{"formula": "Nb4VC2N3", "sg": "Amm2", "case": "neutral vacancy on the N sublattice (v_N) (site 3 of 3), 50-atom cell", "xc": "r2SCAN meta-GGA", "mean outward shift of the defect site's first shell of neighbours [Å]": 0.035, "largest shift of a host atom [Å]": 0.077}
{"formula": "B2 IrAl", "case": "Sc replacing Ir (Sc_Ir), 3.12% Sc", "xc": "r²SCAN+rVV10", "density of states within about 0.4 eV of the Fermi level [states/eV per atom]": 0.339}
{"formula": "Ti4GaC2Se", "sg": "P-6m2", "xc": "r2SCAN meta-GGA", "density of states within about 0.4 eV of the Fermi level [states/eV per atom]": 0.321}
{"formula": "Ge2SeTe", "sg": "Pmc21", "xc": "r²SCAN+rVV10", "computed band gap [eV]": 0.70}
{"formula": "K2H6CoP2O8", "sg": "C2/m", "case": "S substituting for O (2-fold site), 1 in 16", "xc": "r²SCAN+rVV10", "substitution energy [eV]": 2.78}
{"formula": "Ni2In-type FeNiGe (10-10)", "case": "10.4 Å film", "xc": "r2SCAN meta-GGA", "remark": "not the ground state", "mean distance to the nearest neighbour [Å]": 2.390, "distance between the film's outermost nuclei [Å]": 9.423, "shortest distance between two atoms [Å]": 2.262}
{"formula": "Cu2PdCo4Ni", "sg": "P4/mmm", "xc": "HSE06 hybrid DFT", "computed band gap [eV]": 0.00}
{"formula": "FePt5 (110)", "sg": "P4/mmm", "case": "7.7 Å film", "xc": "DFT (PBEsol)", "surface energy [J/m2]": 2.28}
{"formula": "Hf2ZrSnO8", "sg": "P-42m", "xc": "DFT (PBEsol)", "static permittivity": 34.5}
{"formula": "ScRhCoIn", "sg": "F-43m", "case": "neutral Sc-on-Rh antisite defect (Sc_Rh), 32-atom cell, from the pure elements", "xc": "r2SCAN meta-GGA", "defect formation energy [eV]": 1.68}
{"formula": "MgBeCd2Te4", "sg": "Cm", "xc": "DFT (PBEsol)", "mean electron mass [m_e]": 0.12}
{"formula": "InB3P2As2", "sg": "Amm2", "case": "neutral vacancy on the As sublattice (V_As), 72-atom cell", "xc": "GAM", "density of states within about 0.4 eV of the Fermi level [states/eV per atom]": 0.140}
{"formula": "MgScAu2 (110)", "sg": "Fm-3m", "case": "11.7 Å film", "xc": "r2SCAN meta-GGA", "mean distance to the nearest neighbour [Å]": 2.829, "distance between the film's outermost nuclei [Å]": 9.460, "shortest distance between two atoms [Å]": 2.793}
{"formula": "Hf2PdSb3", "sg": "P-4m2", "case": "Au replacing Pd (Au_Pd), 1 in 4", "xc": "r²SCAN+SOC", "density of states within about 0.4 eV of the Fermi level [states/eV per atom]": 0.467}
{"formula": "potassium niobate (KNbO3)", "sg": "Pm", "case": "As replacing Nb (As_Nb), 1 in 6", "xc": "sX-LDA", "computed widest gap near the Fermi level [eV]": 3.164, "computed gap between filled and empty levels [eV]": 3.164}
{"formula": "Ga2SeTe2", "sg": "Cc", "xc": "GLLB-SC", "mean electron mass [m_e]": 0.24}
{"formula": "CaNi4Ga6", "sg": "P-6m2", "xc": "r2SCAN meta-GGA", "energy of formation [eV/atom]": -0.40}
{"formula": "Hf3ZrC2Sn2", "sg": "P3m1", "xc": "DFT (PBEsol)", "density of states within about 0.2 eV of the Fermi level [states/eV per atom]": 0.381, "shear modulus (Hill average) [GPa]": 94.86, "Young's modulus (Hill average) [GPa]": 234.1, "elastic constant C11 [GPa]": 261.4, "elastic constant C12 [GPa]": 63.65, "elastic constant C13 [GPa]": 101.6}
{"formula": "K2AuCoO4", "sg": "Amm2", "case": "(010) surface, 8.8 Å film", "xc": "HSE06 hybrid DFT", "surface energy [J/m2]": 0.20}
{"formula": "Pt5Ag3", "sg": "Cm", "case": "neutral interstitial O (O_i), 32-atom cell", "xc": "r2SCAN meta-GGA", "density of states within about 0.4 eV of the Fermi level [states/eV per atom]": 0.675}
{"formula": "orthorhombic silver indium sulfide", "expt.": "band gap 1.98 eV (300 K, polarized electroreflectance)", "xc": "HSE12s", "computed band gap [eV]": 1.82}
{"formula": "AlB2-type hafnium diboride", "expt.": "formation enthalpy -336.6 kJ/mol (hexagonal, 298 K)", "xc": "DFT (PBEsol)", "energy of formation [eV/atom]": -1.08}
{"formula": "In4AlP2Sb3", "sg": "Cm", "case": "(010) surface, 8.7 Å film", "xc": "HSE06 hybrid DFT", "ionization energy [eV]": 5.24}
{"formula": "orthorhombic iron disilicide", "case": "Cl replacing Si (Cl_Si) (site 1 of 2), 1 in 16", "xc": "BEEF-vdW", "net spin moment of the cell [μB]": 1, "largest spin moment on one atom [μB]": 0.438}